When ScAl2N3 [I-4m2] (-1% uniaxial strain along [001]) is calculated with BEEF-vdW, the atomic volume is 11.9 Å³ per atom.
We ran r²SCAN on AuAlTe2 [R-3m] (remark: without LO-TO splitting) and found that its highest optical phonon frequency at Γ is 303 cm^-1.
When HfFeS2 [P-31m, #162] is calculated with AM05+SOC (remark: not the ground state), the near-Fermi-level density of states (DOS, window half-width ≈ 0.4 eV) is 0.791 states/eV per atom, the largest on-site spin moment is 2.757 μ_B and the highest atom-resolved orbital moment mL in absolute value is 0.112 μ_B.
When ScRhAgAu [Pmmm, #47] is calculated with r²SCAN, the atomic volume is 16.5 Å³ per atom.
We ran GGA-PBEsol on CsRbLi2SnSe4 [P2, #3] and found that its E_form is -1.02 eV per atom.
We ran PET-OMat-S (machine-learned potential) on NaAgF6 [R-3m, #166] (1.5 GPa) and found that its lowest Γ-point phonon frequency excluding acoustic modes (imaginary reported as negative) is -32.46 cm^-1.
When Ag2P [Fm-3m, #225] is calculated with r²SCAN+SOC, the calculated band gap is 0.00 eV.
When SrAu2ZnSn [I-4m2] is calculated with DFT-LDA, the E_form is -0.54 eV per atom.
When CaS2 (calcium disulfide) [I4/mcm, #140] is calculated with GGA-PBEsol, the atomic volume is 20.1 Å³ per atom.
In experiments on unstrained InSe (R3m), the band gap is 1.35 eV (at an unstated temperature, from exciton peaks in transmission). We ran DFT-LDA on γ-indium monoselenide [R3m, #160] (under +2.25% shear between [1-100] and [11-20]) and found that its calculated band gap is 0.20 eV.
When ScPtP [F-43m, #216] is calculated with WC, the E_form is -1.15 eV per atom.
When Ag2Au [I4/mmm, #139] (+2% equibiaxial strain in (001)) is calculated with r²SCAN, the lowest Γ-point phonon frequency excluding acoustic modes (imaginary reported as negative) is 84.79 cm^-1.